Calculated properties

compound & symmetry & case & method & remark & result & measured \\
\hline
rhombohedral La6MoS12 & R-3, rhombohedral & - & GGA-PBEsol & - & bulk modulus 60 GPa & - \\
orthorhombic Mo2TiSi3 & Amm2, orthorhombic & +1.5% uniaxial strain along [010] & r²SCAN+SOC & - & computed band gap 0.00 eV & - \\
tetragonal YMo5 & P4/mmm, tetragonal & on the lattice of ScMo5 & TPSS & - & density of states within about 0.2 eV of the Fermi level 0.745 states/eV per atom & - \\
rhombohedral Sr2FeAuO6 & R-3, rhombohedral & - & AM05 & not the ground state; doubtful: it includes the strain energy of another functional's geometry & formation energy -1.60 eV/atom & - \\
tetragonal Sc2SiO2 & I4/mmm, tetragonal & - & r²SCAN+rVV10 & - & volume 15.5 Å³/atom & - \\
monoclinic ordered Rb0.5K0.5O3 & C2/m, monoclinic & - & GGA-PBEsol & - & formation energy -0.68 eV/atom & - \\
Nb2MoZn & P4/mmm & - & r²SCAN & doubtful & mean Fermi velocity 4.096 10⁵ m/s & - \\
rhombohedral CsGeH3 & R3m, rhombohedral & - & LDA & - & volume 17.0 Å³/atom & - \\
trigonal Ti6O & P-31m, trigonal & +1.2% uniaxial strain along [0001] & GFN1-xTB (tight binding) & - & volume 15.9 Å³/atom & unstrained Ti6O (P-31m): volume = 15.43 Å³/atom (diffraction) \\
TaNb3Ga4 & Cm & - & GGA-PBEsol & - & density of states within about 0.4 eV of the Fermi level 0.302 states/eV per atom; shear modulus (Hill average) 80.67 GPa; Young's modulus (Hill average) 209.7 GPa; highest zone-centre vibration of the computed cell 306.7 cm⁻¹; energy of mixing from NbGa and TaGa in the Cmcm structure -1.605 meV/atom; Poisson's ratio (Hill average) 0.300 & - \\
tetragonal Hf3SnO8 & I-42m, tetragonal & - & r²SCAN & - & lattice constant a 5.066 Å; lattice constant c 10.49 Å; density 9.651 g/cm³; mean distance to the nearest neighbour 2.029 Å; shortest distance from Hf to its first shell of neighbours 2.056 Å & - \\
CaMg2Au2 & I4/mmm & - & HSE & - & formation energy -0.60 eV/atom & - \\
rhombohedral AlZn3GaSe6 & R3m, rhombohedral & - & rVV10 & - & bulk modulus 50 GPa & - \\
AgIn3Sb2Te2 & P-4m2 & - & GGA-PBEsol & - & volume 33.9 Å³/atom & - \\
rhombohedral Lu3Sc3TaO12 & R3, rhombohedral & - & r²SCAN & - & computed band gap 0.00 eV & - \\
rhombohedral GeP & R-3m, rhombohedral & on the lattice of SiP & rev-vdW-DF2 & - & density of states within about 0.2 eV of the Fermi level 0.077 states/eV per atom & - \\
monoclinic TlLiCa3O4 & Cm, monoclinic & - & MACE-MPA-0 (machine-learned potential) & without LO-TO splitting & highest zone-center phonon 505 cm-1 & - \\
NiW3B4 & Cm & +3.6% shear strain between [100] and [010] & MACE-MPA-0 (machine-learned potential) & - & energy relative to the unstrained cell 6.004 meV/atom; shear stress 5.397 GPa & - \\
rhombohedral ordered ScZn0.75Mg0.25 & R-3m, rhombohedral & on the lattice of Sc4Zn3Al & revTPSS & - & computed band gap 0.00 eV & - \\
rhombohedral HgBe3S3Se & R3m, rhombohedral & - & HISS & - & computed smallest direct gap 2.642 eV & - \\
rhombohedral Pb3Si2 & R-3m, rhombohedral & - & LDA & - & bulk modulus 48 GPa & - \\
orthorhombic TiTa2Ru & Immm, orthorhombic & - & optB88-vdW & - & volume 16.5 Å³/atom & - \\
rhombohedral Cd3Mg4S6Se & R3m, rhombohedral & - & PET-MAD-S 1.6 (machine-learned potential) & - & elastic constant C44 15.73 GPa; Poisson's ratio (Hill average) 0.358; longitudinal speed of sound in a polycrystal 4.861 km/s; transverse speed of sound in a polycrystal 2.288 km/s; elastic Debye temperature 264.6 K & - \\
rhombohedral BaCu2Sn & R-3m, rhombohedral & - & r²SCAN & - & volume 24.8 Å³/atom & - \\